With GGA-PBEsol, we obtain for ZnSr2 [I4/mmm, tetragonal] a cell volume per atom of 35.3 Å^3/atom. Calculations on L21 InCu2Sc with LDA yield a cell volume per atom of 15.2 Å^3/atom. Experiment gives it a volume of 16.09 Å³/atom (diffraction). Calculations on InZnAu4La [I-4m2, tetragonal] with HISS yield a cell volume per atom of 20.1 Å^3/atom. With rVV10, we obtain for MnCaBr6 [C2, monoclinic] a cell volume per atom of 30.1 Å^3/atom.